At the r2SCAN+rVV10 level, PbTa2S2 (space group P-3m1) shows an atomic volume of 21 A^3/atom.
According to PBE, AgCl2 (space group Pbca) has an atomic volume of 27 A^3/atom.
At the r2SCAN+rVV10 level, AgBiSiTe4 (space group I-4) shows an atomic volume of 31 A^3/atom.
At the r2SCAN level, caesium dithionate (Cs2S2O6) (space group P63mc) shows an atomic volume of 20 A^3/atom. Experiment gives Cs2S2O6 (P63mc) a volume of 20.19 Å³/atom (diffraction).
At the r2SCAN+U level, YFe2O6 (space group P-31m) shows an atomic volume of 11 A^3/atom.
At the r2SCAN+rVV10 level, ZnSi3C2N2 (space group P-4m2) shows an atomic volume of 10 A^3/atom.
According to r2SCAN+rVV10, Ta4W4NiSe (space group P4/nmm) has an atomic volume of 17 A^3/atom.
According to r2SCAN+rVV10, KPt2S3 (space group R-3m) has an atomic volume of 23 A^3/atom. Experiment gives it a volume of 22.63 Å³/atom (diffraction).